Calculated properties

crystal, symmetry, case, functional, result, measured
NbO2, I41/amd, -1% uniaxial strain along [110], r2SCAN meta-GGA, average volume per atom 11.8 Å³ per atom, unstrained NbO2 (I41/a): volume 11.72 Å³/atom (diffraction)
rock-salt lanthanum monophosphide, -, ε_biax = -1.2% in the (001) plane, DFT (PBE), average volume per atom 27.2 Å³ per atom, unstrained LaP (Fm-3m): volume 27.34 Å³/atom (diffraction)
Hf2Zr3O10, I4/mmm, ε_biax = -1.5% in the (001) plane, DFT (PBE), unit cell dimension a 3.552 Å; unit-cell parameter c 25.64 Å; density 8.117 g cm⁻³; average nearest-neighbor distance ⟨dNN⟩ 2.187 Å; shortest bond length from Hf to its first coordination sphere 2.183 Å; d_max from Hf to its first coordination shell 2.183 Å, -
GeSi2N4, Pm, -, HSE06@PBE, calculated direct band gap 5.146 eV, -
KLi3GeO4, P-1, -0.5% biaxial strain in the (001) plane, DFT (PBEsol), d_max from Ge to its first coordination shell 1.846 Å; (001) out-of-plane strain 0.303 %, -
WC-type vanadium(III) nitride, -, -, DFT (PBEsol), average volume per atom 8.4 Å³ per atom, VN (Fm-3m): volume 8.77 Å³/atom (diffraction)
SrZrO3 (strontium zirconium trioxide), Imma, shear strain of +1.2% between the [010] and [001] directions, DFT (PBEsol), average nearest-neighbor distance ⟨dNN⟩ 2.165 Å; shortest bond length from Zr to its first coordination sphere 2.085 Å; d_max from Zr to its first coordination shell 2.094 Å, -
BeCu2, Fd-3m, -, DFT (PBEsol), density 6.430 g cm⁻³; average nearest-neighbor distance ⟨dNN⟩ 2.450 Å; unit cell dimension a 6.551 Å; mean bond length between the Be site and its 16 nearest neighbours 2.746 Å, -